Calculated properties

## AlGa3P2Sb2 (space group Cmm2)
PBEsol results
ΔHf: -0.21 eV/atom

## zinc-blende LiI (space group F-43m)
r2SCAN results
theoretical minimum direct band gap: 5.111 eV
measured: LiI (Fm-3m): band gap = 5.9 eV

## Ga3InP3As (space group Amm2), +0.5% uniaxial strain along [001]
HSE06 results
theoretical energy band gap: 1.69 eV

## Co2GaAl (space group Fm-3m)
HISS results
theoretical energy band gap: 0.00 eV

## Al3AgSb2Te2 (space group P-4m2)
PBEsol results
V/N: 29.7 Å³/atom

## TlScGeBr6 (space group P312)
r2SCAN results
V/N: 34.6 Å³/atom

## Hf4VRu (space group P4/mmm)
PBEsol results
remark: not the ground state
magnetization M: 0.39 μ_B/atom

## TiZrCl4F2 (space group I4/mmm)
LDA results
remark: doubtful: it includes the strain energy of another functional's geometry
ΔHf: -2.39 eV/atom

## BeTe (space group P-3m1)
rMGGAC results
theoretical energy band gap: 2.63 eV
measured: BeTe (F-43m): band gap = 2.8 eV (indirect)

## intermetallic YRuIr (space group Imma)
r2SCAN+SOC results
DOS near EF (about ±0.2 eV): 0.921 states/eV per atom

## Mg2Be2Se3Te (space group R3m)
PBEsol results
directionally averaged hole effective mass (harmonic mean): 0.388 m_e
G_VRH: 12.48 GPa
Hill Young's modulus EH: 34.73 GPa
elastic stiffness c11: 82.28 GPa
elastic stiffness c12: 34.16 GPa

## Ti3Ta3Al2C4 (titanium tantalum aluminum carbide) (space group P3m1)
r2SCAN results
ΔHf: -0.84 eV/atom

## pyrite-type PtSb2 (space group Pa-3)
mBEEF results
V/N: 22.2 Å³/atom
measured: volume = 22.28 Å³/atom (diffraction)

## ZrTiNi2Ge4 (zirconium titanium nickel germanide) (space group P4mm), at 10 GPa
HSE06 results
DOS near EF (about ±0.2 eV): 0.426 states/eV per atom

## As2S2Se (space group R-3m)
LDA results
directionally averaged hole effective mass (harmonic mean): 0.557 m_e

## Al4Ga2Sb3As3 (space group Pmm2)
HSE06 results
theoretical energy band gap: 1.26 eV

## NaFeI4 (sodium iron iodide) (space group I-4)
PBEsol results
remark: not the ground state
ΔHf: -0.66 eV/atom

## AuAlS2 (gold aluminum sulfide) (space group C2/c)
PET-OMat-S (machine-learned potential) results
V/N: 19.4 Å³/atom

## Na2SiSeO6 (space group R3)
PBEsol results
G_VRH: 59.59 GPa
Hill Young's modulus EH: 149.6 GPa
elastic stiffness c11: 280.2 GPa
elastic stiffness c12: 96.74 GPa
elastic stiffness c13: 28.19 GPa

## Pb3Hg2ZnS6 (space group P3m1)
r2SCAN results
directionally averaged hole effective mass (harmonic mean): 0.335 m_e

## Cd4BeTe5 (cadmium beryllium telluride) (space group R3m), -1% uniaxial strain along [0001]
PBEsol results
theoretical minimum direct band gap: 0.931 eV

## ordered CaSe0.8Te0.2 (space group I4/m)
WC results
θD from the mean sound velocity: 313.6 K

## CdCN2 (space group R-3m), +1.5% uniaxial strain along [1-100]
PET-OMat-S (machine-learned potential) results
directionally averaged lattice thermal conductivity κL at 300 K: 3.847 W/(m·K)
basal-plane (⊥ c) lattice thermal conductivity at T = 300 K: 3.373 W/(m·K)
c-axis lattice thermal conductivity at 300 K: 4.795 W/(m·K)
isotropic average of the lattice thermal conductivity tensor at 300 K in the absence of isotopic disorder: 3.864 W/(m·K)

## LiSrP (space group P63/mmc)
HSE06+BSE results
median ħω of optical transitions: 3.742 eV

## MgGeAs2 (space group I-42d), at 1.5 GPa
Hartree-Fock results
V/N: 24.9 Å³/atom

## LaZn3Si (lanthanum zinc silicide) (space group P4mm)
MACE-MPA-0 (machine-learned potential) results
remark: without LO-TO splitting
ω_max(Γ): 301 cm⁻¹

## ordered Mg0.25Hg0.75S (space group P-43m)
PET-OMAD-S (machine-learned potential) results
longitudinal wave speed cL in a polycrystal: 3.511 km s⁻¹
polycrystalline transverse sound velocity: 1.565 km s⁻¹
θD from the mean sound velocity: 180.9 K

## TiV4W (space group F-43m), +2% biaxial strain in the (001) plane, other dimensions held
r2SCAN results
softest optical mode frequency at q = 0 (negative if unstable): 106.2 cm⁻¹

## KAgSe (potassium silver selenide) (space group P4/nmm)
PET-MAD-S 1.6 (machine-learned potential) results
ΔHf: -0.82 eV/atom

## intermetallic Mg2ZrZn6 (space group P6/mmm)
PBEsol results
ΔHf: -0.16 eV/atom

## In6P2AsSb3 (space group P3m1)
PBEsol results
V/N: 30.3 Å³/atom

## CaIr2SiP (space group I4mm)
r2SCAN results
theoretical energy band gap: 0.00 eV